Simulation summary

Compound; Symmetry; expt.; Method; Remark; Highest zone-center phonon frequency [cm-1]
ScGaO3; C2/m, #12; -; r²SCAN; without LO-TO splitting; 742
SrSO4 (strontium sulfate); P21/c, #14; SrSO4 (Pnma): highest zone-centre phonon 1190 cm⁻¹ (295 K, Raman spectroscopy); HSE06; without LO-TO splitting; 1260